According to r2SCAN, orthorhombic NbOS [Cmmm] has a theoretical band-gap energy of 0.0 eV. At the SCAN level, tetragonal Sr2PtTeO6 [I4/m] shows a theoretical band-gap energy of 0.2 eV. At the HSE06@PBE level, a 2D form of ZrSnS4 (+0.5% biaxial strain in its plane) shows a theoretical band-gap energy of 1.1 eV. According to r²SCAN+SOC, CrSi2-type HfSn2 has a theoretical band-gap energy of 0.0 eV. At the HSE06@PBE level, Ba2PbSnH8 [P4mm] shows a theoretical band-gap energy of 0.6 eV. According to PBE, CuInSSe [Pmm2] (-2.25% uniaxial strain along [100], other dimensions held) has a theoretical band-gap energy of 0.0 eV. Experimentally, unstrained CuInSSe (I-42d) has a band gap of 1.25 eV (powder, diffuse reflectance). According to SCAN, monoclinic ZrMo2O8 [C2/c] (+3% biaxial strain in the (010) plane) has a theoretical band-gap energy of 3.1 eV. According to PBE0@PBE, orthorhombic Sr2HfZrO6 [Pmm2] (at 9 GPa) has a theoretical band-gap energy of 6.2 eV. At the HSE06@PBE level, CdZnTe2 [R3m] shows a theoretical band-gap energy of 1.5 eV. At the GW (G0W0 from PBEsol) level, wurtzite Si0.5Ge0.5 (+1.2% uniaxial strain along [11-20]) shows a theoretical band-gap energy of 0.7 eV. Experiment gives Si0.5Ge0.5 (alloy, amorphous) an optical gap of 1.43 eV (film, hydrogenated a-Si,Ge:H, about 50 at.% Ge, magnetron sputtered, Tauc plot). According to mBJ, tetragonal Sr2HfSnO6 [P4/m] (at 8 GPa) has a theoretical band-gap energy of 5.4 eV. At the PBE level, tetragonal NiSi2 [P4/mmm] shows a theoretical band-gap energy of 0.0 eV. At the WC level, chalcopyrite CuAlSe2 [I-42d] shows a theoretical band-gap energy of 1.0 eV. In the lab, it shows a band gap of 2.67 eV (chalcopyrite, 298 K). At the optB86b-vdW level, tetragonal SrPbNb2O6 [P4/mmm] (+3% biaxial strain in the (001) plane) shows a theoretical band-gap energy of 0.0 eV. According to rSCAN, Pb2FeTaO6 [Pmm2] (remark: not the ground state) has a theoretical band-gap energy of 0.0 eV. At the WC level, tetragonal Si3C [P-4m2] (+3.6% biaxial strain in the (001) plane) shows a theoretical band-gap energy of 0.0 eV. According to HSE06@PBE, trigonal CdSnPbBr6 [P312] (at 8 GPa) has a theoretical band-gap energy of 1.7 eV. According to r2SCAN, Ta2Nb4CN2 [C2] (+0.5% uniaxial strain along [001]) has a theoretical band-gap energy of 0.0 eV. At the PBE level, Mn2FeNi [P4/mmm] (+1.5% biaxial strain in the (100) plane, other dimensions held) (remark: doubtful) shows a theoretical band-gap energy of 0.0 eV. At the PBE0 level, rhombohedral Mg2TiSiO6 [R3] (+3% uniaxial strain along [0001], other dimensions held) shows a theoretical band-gap energy of 5.8 eV. According to PBE0@PBE, orthorhombic ordered Sn0.75Ge0.25O2 [Pmmm] (+1.5% shear strain between [001] and [010]) has a theoretical band-gap energy of 2.8 eV. According to rSCAN, trigonal HfMoSe3Te [P3m1] has a theoretical band-gap energy of 0.0 eV. At the PBE level, Na2YSe2F [Cmmm] shows a theoretical band-gap energy of 1.3 eV. At the HSE06@PBE level, TlLi3H8N4 [I-4] shows a theoretical band-gap energy of 2.7 eV. According to HSE06@PBE, cubic double perovskite Ba2YNbO6 (-0.75% uniaxial strain along [111]) has a theoretical band-gap energy of 4.8 eV. Experiment gives unstrained Ba2YNbO6 (Fm-3m) a band gap of 3.8 eV (powder, diffuse reflectance). According to GW (G0W0 from PBE), rhombohedral Sb2SSeTe [R3m] (+0.75% biaxial strain in the (0001) plane) has a theoretical band-gap energy of 0.6 eV. According to HSE06, monoclinic In4Ga4P5As3 [Cm] has a theoretical band-gap energy of 1.1 eV. At the PBE level, orthorhombic CSi3O8 [Cmmm] shows a theoretical band-gap energy of 2.0 eV. According to PBEsol, Ge5Si [Imm2] (+0.5% biaxial strain in the (001) plane) has a theoretical band-gap energy of 0.2 eV. According to LDA (VWN), rhombohedral SnZnSeTe [R3m] has a theoretical band-gap energy of 0.0 eV. According to PBEsol, orthorhombic HfSi2O6 [C222] has a theoretical band-gap energy of 4.9 eV. According to HSE06@PBE, inverse spinel MgGa2O4 [Imma] (-2.4% uniaxial strain along [010]) has a theoretical band-gap energy of 4.6 eV.